Calculated properties

| compound | space group | system | observed | functional | remark | result |
|---|---|---|---|---|---|---|
| ordered In₀.₅Al₀.₅N | P3m1, No. 156 | - | - | DFT-PBEsol | - | ρ_calc 5.458 g/cm^3; mean nearest-neighbour (NN) spacing 1.954 angstrom; cell length a 3.307 angstrom; length of lattice vector c 5.454 angstrom; mean bond length between the N site and its 4 nearest neighbours 2.036 angstrom |
| LaLuMgO₄ | I4mm, No. 107 | 6 GPa | - | MS2 | doubtful | directional harmonic mean hole mass ⟨1/mh*⟩⁻¹ 2.540 m0 |
| Ba2SnRuO6 | Fm-3m | - | - | DFT-r2SCAN | - | DOS near EF (about ±0.2 eV) 0.474 states/eV per atom; spin polarisation near the Fermi level -91.75 %; maximum local spin moment 1.511 μ_B |
| WMoSe2Te2 | P3m1 | +2.25% biaxial strain in the (0001) plane, other dimensions held | - | PBE+D3(BJ) | - | softest optical mode frequency at q = 0 (negative if unstable) 26.18 1/cm |
| Cd₅CuO₆ | P31m, No. 157 | - | - | DFT-PBEsol | - | magnetization M 0.08 Bohr magnetons per atom |
| CoRh | P6̄m2, No. 187 | +1.5% (112̄0) biaxial strain | - | DFT-PBEsol | - | out-of-plane strain ε⊥ for the (112̄0) orientation -0.927 % |
| PbSiO₃ (lead metasilicate) | Pm3̄m, No. 221 | - | PbSiO3 (P2/c): density 6.49 g/cm³ (crystalline) | DFT-PBEsol | - | cell length a 3.711 angstrom; ρ_calc 9.201 g/cm^3; mean nearest-neighbour (NN) spacing 2.009 angstrom; smallest first-neighbour distance of oxygen 1.856 angstrom; longest O–neighbour distance in the first coordination sphere 1.856 angstrom |
| ZrSiC2 | P63mc | +2% biaxial strain in the (0001) plane | - | DFT-PBEsol | - | calculated direct gap Eg,dir 0.927 eV |
| As₆BInSc₄ | P3m1, No. 156 | - | - | DFT-PBEsol | - | calculated direct gap Eg,dir 0.304 eV |
| Bi₃SbTe₆ | R3̄m, No. 166 | - | - | r²SCAN+rVV10 | doubtful: it includes the strain energy of another functional's geometry | E_f -0.23 eV/atom |
| D019 trititanium aluminide | - | - | a = 5.768, c = 4.642 Å (300 K, diffraction), density 4.2 g/cm³ | DFT-r2SCAN | - | cell length a 5.748 angstrom; length of lattice vector c 4.630 angstrom; ρ_calc 4.276 g/cm^3; mean nearest-neighbour (NN) spacing 2.817 angstrom |
| HfSSe₃V | Pm, No. 6 | - | - | PBE+D3(BJ) | - | mean bond length between the Hf site and its 6 nearest neighbours 2.615 angstrom |
| Ba₂Co₂In | C2, No. 5 | - | - | DFT-PBE | - | calculated band gap on the k-point mesh, which may exceed the true gap (0 if below 0.1 eV) 0.00 eV |
| MgZnIn4O8 | F-43m | - | - | DFT-PBEsol | doubtful | directional harmonic mean hole mass ⟨1/mh*⟩⁻¹ 1.670 m0 |
| GeI₃Na | Pm3̄m, No. 221 | - | - | DFT (LDA) | - | calculated direct gap Eg,dir 0.342 eV |
| N₄NbTiZr₂ | Pmmm, No. 47 | - | - | MACE-MPA-0 (machine-learned potential) | - | softest optical mode frequency at q = 0 (negative if unstable) 52.55 1/cm |
| InTe (indium monotelluride) | P6₃/mmc, No. 194 | - | InTe (P63/mmc): band gap 1.8 eV (film, 2 layers, scanning tunnelling spectroscopy) | DFT (LDA) | doubtful: the gap is so narrow that the bands may be crossed or inverted | calculated band gap 0.13 eV |
| austenite (iron) | - | - | bulk modulus 127 GPa (fcc, zero-pressure value from linear pressure fit, synchrotron X-ray diffraction) | DFT-PBE | not the ground state | bulk modulus 212 GPa |
| Al₂Ge₂Te₅ | P3̄m1, No. 164 | 2 GPa | - | rev-vdW-DF2 | - | V/N 26.0 Å3/atom |
| ordered Sc₀.₂₅Ga₀.₂₅Al₀.₅N | Pm, No. 6 | +0.8% (001) biaxial strain | - | mBJ | doubtful | directional harmonic mean hole mass ⟨1/mh*⟩⁻¹ 3.849 m0 |
| CoNiAl | P3m1 | -2.25% biaxial strain in the (10-10) plane, other dimensions held | - | DFT-PBEsol | - | mean nearest-neighbour (NN) spacing 2.399 angstrom; smallest first-neighbour distance of cobalt 2.394 angstrom; longest Co–neighbour distance in the first coordination sphere 2.585 angstrom |
| CuInO | Pma2, No. 28 | 4 GPa | - | SevenNet-0 (machine-learned potential) | - | V/N 15.2 Å3/atom |
| RuPtIr4Si6 | I-42m | on the lattice of RuPtNi4Si6 | - | DFT (LDA) | - | DOS near EF (about ±0.4 eV) 0.472 states/eV per atom |
| CoInO₃ | P6₃/mmc, No. 194 | - | - | DFT-PBEsol | - | magnetization M 0.34 Bohr magnetons per atom |
| GaO₈Sc₃Zn₂ | R3̄m, No. 166 | - | - | DFT-PBEsol | - | E_f -2.70 eV/atom |
| EuHfKO₆W | F4̄3m, No. 216 | - | - | DFT-PBEsol | - | V/N 12.9 Å3/atom |
| SiGe | R-3m | +3% biaxial strain in the (10-10) plane, other dimensions held | - | Tersoff (force field) | - | softest optical mode frequency at q = 0 (negative if unstable) 142.2 1/cm |
| As₂In₇Sb₅ | R3m, No. 160 | - | - | DFT-PBE | - | E_f -0.14 eV/atom |
| Sb (antimony) | P6₃/mmc, No. 194 | - | volume 25.11 Å³/atom (diffraction) | DFT-r2SCAN | doubtful | V/N 27.1 Å3/atom |
| K₂MgO₄Ti | Pmm2, No. 25 | - | - | DFT-PBEsol | doubtful | electron band mass 1.44 m0 |
| ordered AlP₀.₇₅As₀.₂₅ | R3m, No. 160 | - | - | BLYP | - | directional harmonic mean hole mass ⟨1/mh*⟩⁻¹ 0.339 m0; Hill shear modulus 46.96 GPa; VRH Young's modulus 115.1 GPa; elastic constant C11 140.2 GPa; elastic constant C12 39.22 GPa |
| cubic perovskite lead metastannate | - | - | - | TPSS | doubtful | directional harmonic mean hole mass ⟨1/mh*⟩⁻¹ 1.434 m0 |